PET-OMAD-S (machine-learned potential) predicts that CsCl-type TaRu has a volume per atom of 15.5 Å3/atom. In experiments on TaRu (Pm-3m), the volume is 16.19 Å³/atom (diffraction).
PBEsol gives Co8GeSi7 (space group #146) (shear strain of +1.8% between the [0001] and [1-100] directions) an energy relative to the unstrained structure of 1.291 meV/atom and a shear stress σs of 2.151 GPa.
PBE+D3(BJ) predicts that TiPtSSe3 (space group P3m1) has a volume per atom of 20.1 Å3/atom.
SevenNet-0 (machine-learned potential) predicts that In2AlGaS6 (space group #187) has a shear modulus (VRH average) of 19.61 GPa, a Hill-averaged Young's modulus of 53.90 GPa, an elastic stiffness constant C11 of 92.54 GPa, an elastic stiffness constant C12 of 71.64 GPa, an elastic stiffness constant C13 of 52.11 GPa and an elastic stiffness constant C33 of 108.0 GPa.
PBEsol gives dicopper sulfide (space group #216) (lattice parameters set to Cu2Se values) a computed electronic band gap of 0.00 eV. Experimentally, unstrained Cu2S (γ) has a band gap of 1.21 eV (300 K, bulk sample, transmission and reflection).
GW (G₀W₀@PBE) predicts that CuAu-ordered Ga2PAs (space group #115) ((100) in-plane biaxial strain of -1%) has a computed lowest direct bandgap of 1.605 eV. Experimentally, GaP0.5As0.5 (alloy, F-43m) has a smallest direct gap of 2.04 eV (polycrystal, 1e+17 carriers per cm³, 300 K, electroreflectance).
HSE06@PBE gives w-boron nitride (uniaxial strain ε = -1.5% along [11-20]) a computed electronic band gap of 6.44 eV. Measurements on unstrained BN (phase not stated) find a band gap of 6.4 eV (300 K, indirect).
PBE gives Pt8In2Sb (space group #123) a mean density of states in a window of roughly ±0.4 eV centred on EF of 0.420 states/eV per atom.
PBEsol gives MnBiS2Cl (space group #12) ((001) in-plane biaxial strain of +2%) a longest center-to-vertex distance in the Bi coordination polyhedron of 2.962 Å and a perpendicular strain ε⊥ along the (001) normal of -1.503 %.
SevenNet-l3i5 (machine-learned potential) gives CaPd2As2 (space group I4/mmm) (+3% biaxial strain in the (001) plane, other dimensions held) an energy relative to the unstrained structure of 16.88 meV/atom and an average in-plane normal stress (+ tensile, − compressive) of 4.351 GPa.
PBEsol predicts that a free-standing 2D crystal of Mg2SnBr6 (under an in-plane biaxial strain of +1.6%) has a computed electronic band gap of 2.84 eV.
PBEsol predicts that ZrCo6Ge3Si3 (space group #187) (at p = 3 GPa) has a volume per atom of 12.1 Å3/atom.